Relaxed structures from a DFT study of interstitial Cr in CaF2 (Fm-3m)

They can include metastable forms and reference structures, such as a clean host or a free molecule. Learned potentials proposed many of the starting structures, and made any amorphous part.

A periodic cell (Ca20CrF40, charge +2, net moment 4 μB), relaxed in DD-RSH-CAM:
61
Lattice="-2.7192 5.4383 8.1575 8.1575 5.4383 2.7192 -8.1575 5.4383 -2.7192" pbc="T T T"
F -6.773 6.795 -1.287
Ca -2.703 2.72 0
Ca -5.378 5.408 -0.041
Ca -2.702 8.158 0
F -4.056 4.073 1.324
F -1.349 4.108 1.316
F 1.408 4.095 1.316
F -4.09 6.772 1.339
F -1.362 6.818 1.349
F 1.367 9.522 1.288
F 4.114 4.059 1.371
F 1.345 6.783 1.404
F 4.101 6.77 1.405
F -4.046 9.51 1.37
F -1.358 9.546 1.362
F -6.906 7.045 1.594
Ca 0.027 2.817 2.509
Ca -2.695 5.443 2.695
Ca 2.745 5.428 2.731
Ca -5.177 8.14 2.735
Cr -8.14 8.158 2.719
Ca -0.021 8.201 2.688
Ca -2.723 10.879 2.698
Ca 8.13 5.47 2.761
F -9.375 9.271 3.845
F -6.898 9.269 3.861
F -1.29 4.139 4.043
F 1.379 9.605 4.044
F 1.319 4.135 4.058
F -4.043 6.783 4.103
F 4.101 6.786 4.08
F 6.815 6.819 4.144
F -1.364 6.893 4.067
F 1.378 6.894 4.057
F -4.082 9.53 4.101
F -1.371 9.602 4.087
F -4.043 12.225 4.057
F -1.226 12.486 4.297
Ca 0.014 5.677 5.351
Ca 2.765 8.16 5.395
Ca -2.946 13.614 5.424
Ca -2.733 8.156 5.482
Ca 0.019 10.64 5.526
Ca -5.401 10.876 5.46
F -6.782 9.497 6.734
F -1.347 6.712 6.833
F 1.404 6.715 6.79
F -4.069 6.805 6.834
F -1.346 9.423 6.82
F 1.397 9.424 6.81
F -4.068 9.53 6.797
F 4.076 9.533 6.775
F -6.766 12.209 6.796
F -4.078 12.244 6.788
F -1.287 12.182 6.82
F 1.323 12.177 6.834
Ca -2.712 10.888 8.146
Ca 0.053 8.116 8.189
Ca 2.728 10.873 8.182
Ca 0.006 13.499 8.369
F 4.123 9.545 9.538
